HfW2VN2 [P4mm] was studied in SevenNet-0 (machine-learned potential), where its lowest optical phonon at the zone centre (negative if imaginary) equals 82.90 cm⁻¹. Sr2YInTe5 [No. 36] was studied in PET-OMAD-S (machine-learned potential), where its lowest optical phonon at the zone centre (negative if imaginary) equals 31.37 cm⁻¹. Within PBE+D3(BJ), CdCl2 [R-3m] is found to have a lowest optical phonon at the zone centre (negative if imaginary) of 124.9 cm⁻¹, a mean electronic relative permittivity of 3.461 and a long-wavelength refractive index (mean over directions) of 1.860. When it is measured, the refractive index is 1.714 (at 589 nm, least principal value). tetragonal PbTiO3 [P4mm] was studied in PBEsol, where its lowest optical phonon at the zone centre (negative if imaginary) equals 90.02 cm⁻¹, its mean electronic relative permittivity equals 7.170, its long-wavelength refractive index (mean over directions) equals 2.678 and its birefringence (extraordinary less ordinary index) equals -0.109. Experiment gives it an electronic permittivity of 7 (300 K) and a refractive index of 2.668 (ceramic, at 633 nm). In2GaP3 [No. 44] was studied in LDA, where its lowest optical phonon at the zone centre (negative if imaginary) equals 67.16 cm⁻¹. WIrAl3 [No. 107] was studied in PET-OMat-S (machine-learned potential), where its lowest optical phonon at the zone centre (negative if imaginary) equals 105.1 cm⁻¹. beta-V2O5 was studied in PBE+D3(BJ), where its lowest optical phonon at the zone centre (negative if imaginary) equals 87.48 cm⁻¹. ZrSiCSn [Pmm2] was studied in PET-OMat-S (machine-learned potential), where its lowest optical phonon at the zone centre (negative if imaginary) equals -51.16 cm⁻¹. ordered InP0.5Sb0.5 [No. 115] was studied in SevenNet-0 (machine-learned potential), where its lowest optical phonon at the zone centre (negative if imaginary) equals 53.55 cm⁻¹. SrAl2SnO6 [No. 44] was studied in MACE-MPA-0 (machine-learned potential), where its lowest optical phonon at the zone centre (negative if imaginary) equals -111.4 cm⁻¹. TlAlH4 [No. 123] was studied in PBE, where its lowest optical phonon at the zone centre (negative if imaginary) equals -69.76 cm⁻¹. rutile (TiO2) (under uniaxial strain of -0.8% in the [001] direction) was studied in PBE+D3(BJ)-ATM, where its lowest optical phonon at the zone centre (negative if imaginary) equals 43.46 cm⁻¹, its mean electronic relative permittivity equals 7.781 and its long-wavelength refractive index (mean over directions) equals 2.789. In experiments on unstrained TiO2 (P42/mnm), the electronic permittivity is 6.34 (average over crystal directions). In experiments on unstrained TiO2 (rutile, P42/mnm), the refractive index is 2.71 (pigment).